Computed values

Task: estimate the GGA-PBEsol result for Zn2InAlO5 in #194.
Answer: average volume per atom 11.4 Å3/atom

Task: estimate the GGA-PBE result for EuTa2O6 in #123.
Answer: average volume per atom 14.0 Å3/atom
In the lab, EuTa2O6 (Pmmm) shows a volume of 13.02 Å³/atom (diffraction).

Task: estimate the GGA-PBE result for NaGa3Al in #191.
Answer: average volume per atom 20.3 Å3/atom

Task: estimate the SevenNet-0 (machine-learned potential) result for BaHfO2 in #160.
Answer: average volume per atom 20.5 Å3/atom